Computed values

Task: estimate the DFT-PBEsol result for InGa2B2P5 (R3m).
Answer: single-crystal elastic constant C44 51.70 GPa, Poisson's ratio (Voigt–Reuss–Hill average) 0.260, empirical Vickers hardness estimate 8.140 GPa, longitudinal wave velocity of the polycrystalline aggregate 6.368 km s⁻¹, S-wave velocity of the polycrystalline material 3.627 km s⁻¹ and θ_D^el 462.7 K

Task: estimate the DFT-PBEsol result for orthorhombic CSn3 (Pmmn, orthorhombic).
Answer: E_form 0.6 eV/atom

Task: estimate the rVV10 result for triclinic TiTaSnTe6 (P1, triclinic).
Answer: lattice parameter along the a axis 3.893 Å, unit cell dimension b 6.494 Å, unit-cell parameter c 11.06 Å, density 6.718 g/cm³, mean nearest-neighbour (NN) spacing 2.821 Å and mean bond length at the Ti site for 6-fold coordination 2.812 Å

Q: What does BEEF-vdW give for cubic Cs2ThBr6 (Fm-3m, cubic)?
A: The theoretical band gap E_g is 3.8 eV.

Task: estimate the hybrid DFT (HSE06) result for monoclinic ordered Al4P2.5As0.5Bi (Pm, monoclinic).
Answer: E_form -0.5 eV/atom

Task: estimate the hybrid DFT (HSE06) result for the (001) surface of CsInBr3 (P-1) (8.7 Å film).
Answer: theoretical smallest direct gap 3.856 eV

Q: What does r2SCAN+rVV10 give for the trigonal Ni2AuCuSn4(10-10) surface (P-3m1, trigonal) (slab thickness = 10.5 Å)?
A: The E_vac − E_F is 4.6 eV.

Q: What does optB88-vdW give for hcp Ag (P63/mmc)?
A: The density of states within about 0.4 eV of the Fermi energy is 0.273 states/eV per atom.

Q: What does rev-vdW-DF2 give for monoclinic ordered W0.5Mo0.5VSe4 (Cm, monoclinic)?
A: The theoretical band gap E_g is 0.0 eV.

Q: What does DFT (r2SCAN) give for Nb8Rh (I4/mmm)?
A: The V/N is 17 Å³/atom.

Task: estimate the MACE-MPA-0 (machine-learned potential) result for the (110) surface of PdAl (P213) (3.4 Å film).
Answer: surface formation energy 1.5 J m⁻²

Q: What does PET-OMat-S (machine-learned potential) give for Ni2MoGe3 (Pmc21)?
A: The bulk modulus B is 151 GPa.

Task: estimate the r2SCAN+D4 result for an As substitutional on Te (As_Te) (site 2 of 5) in monoclinic ordered Ga1.5Al0.5Se0.5Te2.5 (Cm, monoclinic) (1 out of 15).
Answer: theoretical width of the largest electronic gap close to E_F 1.180 eV and theoretical highest occupied to lowest unoccupied eigenvalue gap 0.000 eV

Task: estimate the hybrid DFT (HSE06) result for a Pt substitutional on Ru (Pt_Ru) in cubic LaYRu4 (F-43m, cubic) (1 out of 16).
Answer: density of states within about 0.4 eV of the Fermi energy 0.673 states/eV per atom

Task: estimate the DFT-PBEsol result for Mg4Cd4S4TeSe3 (I4/mmm).
Answer: E_form -0.8 eV/atom

Q: What does DFT (r2SCAN) give for the (100) surface of BaMgAsF (P4/nmm) (13.1 Å film)?
A: The surface formation energy is 0.8 J m⁻².

Task: estimate the DFT-PBEsol result for hexagonal VSn2 (P6_222, hexagonal).
Answer: V/N 19 Å³/atom
Experimentally, VSn2 (Fddd) has a volume of 20.24 Å³/atom (diffraction).

Task: estimate the DFT (LDA) result for the (100) surface of Cd2SSe (Pmmn) (7.8 Å film) (remark: doubtful: it includes the strain energy of another functional's geometry).
Answer: surface formation energy 0.8 J m⁻²

Q: What does TM give for the (001) surface of Au5Cu2 (C2/c) (10.9 Å film) (remark: doubtful: the cells may differ in a second way, such as a distortion that only some of them made, so their differences needn't come from the stated change)?
A: The density of states within about 0.2 eV of the Fermi energy is 0.285 states/eV per atom.

Q: What does rVV10 give for a nanosheet of monoclinic ordered WS1.5Te0.5 (P2/m, monoclinic) (2 layers thick)?
A: The IP is 5.8 eV.

Task: estimate the PET-OMAD-S (machine-learned potential) result for neutral antisite Sn on the Te sublattice (Sn_Te) (site 2 of 2) in monoclinic SnSTe (C2, monoclinic) (24-site supercell, all Δμ = 0 relative to the elemental phases).
Answer: formation energy E_f -0.1 eV

Q: What does HISS+SOC give for a (100) thin film of KLiS (roughly 13 Å in thickness, outermost K sites occupied by Na)?
A: The electron affinity χ is 1.6 eV.

Q: What does MVS give for the tetragonal Rh8In(100) surface (I4/mmm, tetragonal) (slab thickness = 8.1 Å)?
A: The density of states within about 0.2 eV of the Fermi energy is 1.794 states/eV per atom.

Task: estimate the DFT (r2SCAN) result for cubic WCr2 (Fd-3m, cubic).
Answer: lattice parameter along the a axis 6.764 Å